Computed values

monoclinic Hf4TaNbC6 (space group C2/m, no. 12) | r²SCAN | mean distance from the Ta site to its 6 nearest neighbours: 2.252 Å
monoclinic Cs2InGaSe4 (space group C2, no. 5) | GGA-PBEsol | mean electronic relative permittivity: 4.658 | long-wavelength refractive index (mean over directions): 2.158
K2GaF5 (space group P4/mmm) | PET-MAD-S 1.6 (machine-learned potential) | lowest optical phonon at the zone centre (negative if imaginary): 79.13 cm⁻¹
cubic CaSiO3 perovskite, -1% strain applied along the [001] axis | DSH | computed band gap: 7.36 eV
monoclinic TiSe2Br2 (space group C2/m, no. 12) | HSE06+D3 | mean distance from the Ti site to its 8 nearest neighbours: 2.642 Å
hexagonal ZrIrGe (space group P-6m2, no. 187) | HISS+SOC | computed band gap: 0.00 eV; vs observed: ZrIrGe (Pnma): band gap = 0 eV (a metal, no gap)
orthorhombic Mo2MnVPt4 (space group Cmmm, no. 65) | GGA-PBEsol | net moment: 0.28 μB/atom
monoclinic GaAl3P3Sb (space group Cm, no. 8), -3% strain along [010], no Poisson relaxation | PET-OMat-S (machine-learned potential) (remark: without LO-TO splitting) | top optical phonon: 423 cm-1
YZnGa3 (space group I4mm) | vdW-DF3-opt1 | density of states within about 0.2 eV of the Fermi level: 0.211 states/eV per atom
cubic CdRh2Al (space group Fm-3m, no. 225), in the CdRh2In lattice | HISS | density of states within about 0.2 eV of the Fermi level: 0.267 states/eV per atom | mean Fermi velocity: 8.710 10⁵ m/s
orthorhombic Al5PAs3Sb (space group Imm2, no. 44) | optB86b-vdW (remark: doubtful) | mean electron mass: 0.36 m_e
tetragonal CuInGeS4 (space group I-4, no. 82), in the CuInSiS4 lattice | r²SCAN | static permittivity: 9.4
tetragonal V2Co3 (space group I4/mmm, no. 139) | GGA-PBEsol | transverse speed of sound in a polycrystal: 3.247 km/s | elastic Debye temperature: 486.4 K
orthorhombic HfNi2B2 (space group Fmmm, no. 69) | HSE12s | density of states within about 0.4 eV of the Fermi level: 0.358 states/eV per atom
tetragonal Ni5InTe (space group P4/mmm, no. 123) | MACE-MPA-0 (machine-learned potential) (remark: without LO-TO splitting) | top optical phonon: 222 cm-1
tetragonal MgCdHg2Se4 (space group I-42m, no. 121) | GGA-PBEsol | energy of formation: -0.54 eV/atom
NiAg8 (space group I4/mmm) | EAM (force field) | elastic constant C44: 53.03 GPa | Poisson's ratio (Hill average): 0.358 | longitudinal speed of sound in a polycrystal: 3.926 km/s | transverse speed of sound in a polycrystal: 1.848 km/s | elastic Debye temperature: 243.0 K
A-type Y2O3 (space group P-3m1) | GGA-PBEsol | lowest optical phonon at the zone centre (negative if imaginary): 140.1 cm⁻¹ | mean electronic relative permittivity: 4.503 | long-wavelength refractive index (mean over directions): 2.122 | birefringence (extraordinary less ordinary index): -0.042; vs observed: Y2O3 (Ia-3): electronic permittivity = 3.72 (square of refractive index), refractive index = 1.92 (mean index)
reidite (ZrSiO4) (space group I41/a), at 15 GPa | LDA | mean electronic relative permittivity: 4.519 | long-wavelength refractive index (mean over directions): 2.126 | birefringence (extraordinary less ordinary index): -0.004; vs observed: ZrSiO4 (phase not stated) at ambient pressure: electronic permittivity = 3.8 (refractive index squared); ZrSiO4 (zircon, I41/amd) at ambient pressure: refractive index = 1.923 (at 589 nm, approximate), size of the birefringence = 0.055 (single crystal, visible)
orthorhombic LaYPt2 (space group Amm2, no. 38), +0.8% (001) biaxial strain | MACE-MPA-0 (machine-learned potential) | volume: 24.2 Å³/atom
3R-MoSSe (space group R3m, no. 160), -0.75% (0001) biaxial strain | PBEsol on HSE06 bands+SOC (remark: doubtful) | electron mobility at 300 K (mean over directions): 174.5 cm²/(V s) | electron mobility at 300 K (in the strained plane, on average): 170.9 cm²/(V s)
trigonal SnSiGe2 (space group P3m1, no. 156), under an applied pressure of 3 GPa | r²SCAN | change in volume: -4.093 %
orthorhombic YNi4Sn (space group Cmmm, no. 65) | MACE-MPA-0 (machine-learned potential) | bulk modulus: 128 GPa
rhombohedral CaBiO3 (space group R3, no. 146) | r²SCAN+D3(BJ)-ATM | lowest optical phonon at the zone centre (negative if imaginary): 98.37 cm⁻¹ | mean electronic relative permittivity: 4.715 | long-wavelength refractive index (mean over directions): 2.171 | birefringence (extraordinary less ordinary index): 0.009
HfZrTi2Ta4Ge4 (space group Amm2), at 16 GPa | r²SCAN | density of states within about 0.4 eV of the Fermi level: 0.475 states/eV per atom
AgGaS2 (space group Cc) | GGA-PBEsol (remark: doubtful: it relaxed to a cell whose proportions differ from the given one's by over 8%) | energy of formation: -0.52 eV/atom; vs observed: AgGaS2 (I-42d): formation enthalpy = -302.8 kJ/mol (298 K, EMF)
orthorhombic LaAlTa2O8 (space group Cmmm, no. 65) | MS1 | energy of formation: -3.01 eV/atom
triclinic GaPSSe3 (space group P1, no. 1), +1.5% (001) biaxial strain | HSE06 | computed band gap: 2.63 eV
orthorhombic Ni2AuCu (space group Cmmm, no. 65) | GGA-PBEsol | volume: 12.4 Å³/atom
LaNiRuSi2 (space group I-4m2), on the lattice of LaNiRuGe2 | r²SCAN | phonon-limited resistivity at 300 K: 27.5 μΩ cm
orthorhombic Ag2PdS2 (space group Cmc21, no. 36) | HSEsol | mean electron mass: 0.27 m_e
cubic Pd2AgZn (space group Fm-3m, no. 225), under an applied pressure of 16 GPa | HSE06 | lowest optical phonon at the zone centre (negative if imaginary): 176.1 cm⁻¹